DFT results

We ran WC on the point defect As_Ge in wurtzite SiGe (with 25% arsenic) (remark: doubtful) and found that its net spin moment of the cell is 0.022 μB and its largest spin moment on one atom is 0.004 μB.

When a (0001)-oriented surface of Re-Fe compound ReFe3 (P63/mmc, No. 194) (d_slab = 8.0 Å) is calculated with DFT (PBEsol) (remark: doubtful), the density of states within about 0.2 eV of the Fermi level is 1.525 states/eV per atom.

We ran PET-OMat-S (machine-learned potential) on the point defect Cl_S (site 2 of 5) in cadmium mercury zinc sulfide Cd2HgZn2S5 (Cm, No. 8) (substitution level 1/15) and found that its substitution energy is -0.05 eV.

We ran LAK on the point defect Au_Pt in Ru-Pt-Al compound RuPtAl2 (Fm-3m, No. 225) (substitution level 1/8) and found that its density of states within about 0.4 eV of the Fermi level is 0.369 states/eV per atom.

When the indium gallium aluminum antimonide InGa2AlSb4 (Pm, No. 6) is calculated with PET-MAD-S 1.6 (machine-learned potential), the volume is 30.6 Å³/atom.

We ran PET-OMat-S+D3(BJ) (machine-learned potential) on HZO (P21/c, No. 14) and found that its volume is 12.7 Å³/atom.

We ran hybrid DFT (HSE06) on MoSTe (P63mc, No. 186) and found that its calculated smallest direct gap is 1.892 eV.

We ran DFT (r2SCAN) on a (10-11)-oriented surface of Pt-Cu compound PtCu4 (R-3m, No. 166) (d_slab = 4.5 Å) (remark: doubtful: the k-mesh, or the interpolation on it, may be too coarse) and found that its density of states within about 0.2 eV of the Fermi level is 0.376 states/eV per atom.

When the point defect Mo_S^0 in a sheet of molybdenum disulphide (36-atom supercell, Mo-rich conditions) is calculated with DFT (PBE), the formation energy is 3.82 eV.

When a (100)-oriented surface of magnesium zinc sulfide Mg4ZnS5 (C2/m, No. 12) (d_slab = 5.3 Å) is calculated with DFT (PBE), the ionization energy is 5.05 eV.

We ran HSE06@PBE on a nanosheet of WMoS2Se2 (Pm, No. 6) (2-layer stack) and found that its calculated smallest direct gap is 1.915 eV. Measurements on WMoS2Se2 (alloy, P63/mmc) find an optical gap of 1.74 eV (nanostructure, UV-Vis absorbance).

We ran DFT (PBEsol) on the point defect As_Sb in famatinite Cu3SbS4 (I-42m, No. 121) (substitution level 1/4) and found that its substitution energy is 0.21 eV.

When SrGa4 (I4/mmm) is calculated with optB88-vdW, the density of states within about 0.4 eV of the Fermi level is 0.238 states/eV per atom.

When a nanosheet of BiSbSe3 is calculated with DFT (PBE), the ionization energy is 5.64 eV.

We ran DFT (PBE) on a (11-20)-oriented surface of manganese zinc telluride MnZnTe2 (R3m, No. 160) (d_slab = 6.5 Å) (remark: not the ground state) and found that its largest spin moment on one atom is 4.556 μB.

When a (010)-oriented surface of manganese cobalt phosphide MnCoP (Pnma, No. 62) (d_slab = 6.8 Å) is calculated with DFT (r2SCAN), the calculated band gap is 0.00 eV.